First-principles data

We ran r2SCAN meta-GGA on Gd4Cr4SiO20 in C2/m and found that its enthalpy of formation is -2.69 eV/atom. We ran r2SCAN meta-GGA on the (10-10) surface of Sc9Zr4Re23 in P31m and found that its surface energy per unit area is 2.74 J/m². When a (001)-oriented surface of tetragonal Ba3Ir4Ge16 in I4/mmm is calculated with r²SCAN+rVV10, the work function Φ is 2.33 eV. We ran r²SCAN+rVV10 on tetragonal Rb8Hg2Al5VTe16 in P-42m and found that its shear modulus is 13 GPa and its E is 33 GPa. When orthorhombic BeSc2Te4 in Pnma is calculated with the study of doping limits (r²SCAN+rVV10, against HSE06's band edges), the p-type Fermi level limit above E_v is -0.40 eV and the n-type doping limit (E_CBM − E_F) is 0.21 eV. We ran r²SCAN+rVV10 on a (01-12)-oriented surface of rhombohedral SrTi(BO3)2 in R-3 and found that its surface energy per unit area is 0.95 J/m². We ran r2SCAN meta-GGA on monoclinic Hf4ON in P21/c and found that its net spin moment is 0.00 μB per atom. We ran r2SCAN meta-GGA on Li2O in P4/nmm and found that its enthalpy of formation is -1.85 eV/atom. When Li2O (Fm-3m) is measured, the formation enthalpy is -598 kJ/mol (298 K, Kubaschewski thermochemical tables). We ran r2SCAN meta-GGA on orthorhombic HfTa2N5 in Cmcm and found that its enthalpy of formation is -1.22 eV/atom. When monoclinic BiTa7V7ReO40 in Cm is calculated with r²SCANh, the ρ_calc is 4.87 g/cm³ and the E_hull (compound itself excluded from the hull) is 28 meV per atom. We ran DFT (PBEsol) on rhombohedral Hf2Zr3Ge5 in R-3m and found that its incompressibility is 122 GPa. We ran r²SCAN+rVV10 on monoclinic Ge3Mo2O12 in P2/m and found that its mean atomic volume is 10.6 Å3/atom. When a (131)-oriented surface of orthorhombic Co2AlB2 in Cmmm is calculated with r2SCAN meta-GGA, the surface energy per unit area is 1.87 J/m². When tetragonal AgBe2AlTe4 in I-4 is calculated with derived from a search for surface states (r²SCAN+rVV10), the surface band gap as a percentage of the bulk gap at the semi-local level is 79 %. We ran r2SCAN meta-GGA on a (010)-oriented surface of orthorhombic InAl3O6 in Pna21 and found that its surface energy per unit area is 1.65 J/m². We ran r2SCAN meta-GGA on monoclinic Al9O12(AsO4) in P21 and found that its ρ_calc is 3.66 g/cm³ and its E_coh is 6.12 eV/atom. We ran HSE06 hybrid DFT on tetragonal CuZn2AlS4 in I-4 and found that its theoretical min. direct gap is 2.98 eV, its ρ_calc is 3.76 g/cm³ and its E_hull (compound itself excluded from the hull) is 4 meV per atom. We ran r2SCAN meta-GGA on a (111)-oriented surface of orthorhombic HfO2 in Pbca and found that its surface energy per unit area is 1.37 J/m². When hexagonal Hf3TaMo4C8 in P63/mmc is calculated with r2SCAN meta-GGA, the shear modulus is 204 GPa and the E is 503 GPa. We ran r2SCAN meta-GGA on Zr5Si2P2 in Cmce and found that its enthalpy of formation is -1.22 eV/atom. When cubic Tb4Ga13 in Im-3m is calculated with r2SCAN meta-GGA, the incompressibility is 75 GPa. We ran r²SCAN0 on rhombohedral KZn7Pd7AuF48 in R3 and found that its ρ_calc is 4.92 g/cm³ and its E_hull (compound itself excluded from the hull) is 40 meV per atom. When Hf5Ti2N8 in Cmcm is calculated with r2SCAN meta-GGA, the shear modulus is 156 GPa and the E is 391 GPa. We ran r2SCAN meta-GGA on tetragonal Y2Mg10CuSi in P4/nmm and found that its theoretical bandgap is 0.00 eV.